GGA-PBEsol gives Ag7Ga2 (P-3m1) (+2% uniaxial strain along [0001]) a volume of 17 Å³ per atom. LDA predicts that Zn2CdSe3 (Cmc21) has a volume of 24 Å³ per atom. Measurements on unstrained In6S7 (P21/m) find a volume of 22.86 Å³/atom (diffraction). GGA-PBEsol gives In6S7 (P21/m) (-1.5% biaxial strain in the (001) plane) a volume of 22 Å³ per atom. HSE06+D3 gives monoclinic W2TiS5Te (Cm) (+0.5% biaxial strain in the (001) plane) a volume of 20 Å³ per atom. r2SCAN+D3(BJ) gives trigonal Hf3S3Se2Te (P3m1) a volume of 24 Å³ per atom. GGA-PBEsol predicts that rhombohedral BiAlO3 (R3c) (+1.2% uniaxial strain along [11-20]) has a volume of 11 Å³ per atom. HSE predicts that triclinic Rb4In4As3P (P1) has a volume of 33 Å³ per atom. rVV10 predicts that triclinic C6F8O4 (P-1) has a volume of 12 Å³ per atom. Experimentally, Ag3In (Pm-3m) has a volume of 17.79 Å³/atom (diffraction). LDA predicts that α′-Ag3In has a volume of 17 Å³ per atom. Experimentally, BaSnO3 (Pm-3m) at ambient pressure has a volume of 13.87 Å³/atom (diffraction). BLYP+D3 gives BaSnO3 (R-3) (at 5 GPa) a volume of 16 Å³ per atom. EAM (force field) gives TaPt2Ni (Pmmn) a volume of 15 Å³ per atom. MACE-MPA-0 (machine-learned potential) predicts that cubic intermetallic WNiCoCu (F-43m) has a volume of 12 Å³ per atom. Measurements on C6H8N2O3 (C2/c) at ambient pressure find a volume of 9.15 Å³/atom (120 K, diffraction). rVV10 gives monoclinic C6H8N2O3 (C2/c) (at 1.5 GPa) a volume of 8 Å³ per atom. MACE-MPA-0 (machine-learned potential) gives orthorhombic SnGe2O4 (Pmc21) a volume of 14 Å³ per atom. MACE-MPA-0 (machine-learned potential) predicts that monoclinic calcium palladium silicide CaPdSi (P21/c) has a volume of 20 Å³ per atom. GGA-PBEsol gives SrPdNiSi5 (Imm2) a volume of 16 Å³ per atom.